First-principles data

ScLiS2 [P3m1, trigonal], ε_biax = -1% in the (0001) plane by PBE+D3(BJ) -> length of lattice vector a 3.887 Å, c-axis length 18.44 Å, ρ 2.395 g/cc, mean nearest-neighbour distance 2.385 Å, shortest Sc nearest-neighbour distance 2.306 Å, distance from Sc to its farthest first-shell neighbor 2.763 Å
B2 GaCo [Pm-3m, cubic] by DFT (PBEsol) (remark: without LO-TO splitting) -> maximum zone-center phonon frequency (no LO-TO splitting) 245 cm^-1
VSeTe, sheet by DFT (PBEsol) -> electronic DOS in a window of about ±0.2 eV centered on the Fermi energy 0.604 states/eV per atom, DOS spin polarization near E_F -45.94 %, highest spin magnetic moment among all atomic sites 0.788 μB
CrAuO2 [C2/m, monoclinic] by revTPSS -> highest spin magnetic moment among all atomic sites 2.717 μB
Al5Ag2Mn3 [P4/mmm, tetragonal] by DFT (LDA) -> net magnetization 0.63 Bohr magnetons per atom
beta-gallium monoselenide [P63/mmc, hexagonal], ε_biax = +1.6% in the (0001) plane by HSE06@PBE -> theoretical smallest direct gap 1.194 eV; vs experimental value: unstrained GaSe (P63/mmc): smallest direct gap = 1.97 eV (powder, diffuse reflectance)
MoCuBa2Se6 [I4/m, tetragonal] by DFT (LDA) (remark: doubtful: it includes the strain energy of another functional's geometry) -> formation energy from the elements -0.88 eV atom⁻¹
ordered Zr0.75Ti0.25N [P4/mmm, tetragonal] by LAK -> electronic DOS in a window of about ±0.2 eV centered on the Fermi energy 0.371 states/eV per atom
NbO2 [I41/amd], -0.5% biaxial strain in the (001) plane by SevenNet-l3i5 (machine-learned potential) -> strain energy 1.023 meV atom⁻¹, mean in-plane stress (negative in compression) -2.670 GPa
Na2Cs2Sb2O5 [Cm, monoclinic], ε_biax = +2% in the (010) plane by DFT (PBE) -> strain energy 1.649 meV atom⁻¹, mean in-plane stress (negative in compression) 0.604 GPa
CrScSi [Amm2, orthorhombic] by DFT (PBE) -> formation energy from the elements -0.47 eV atom⁻¹
niobium(IV) selenide [P63/mmc, hexagonal], at the lattice parameters of NbS2 by DFT (LDA) -> theoretical band gap 0.00 eV; vs experimental value: unstrained NbSe2 (trigonal prismatic polymorph): band gap = 0 eV (a metal, no gap)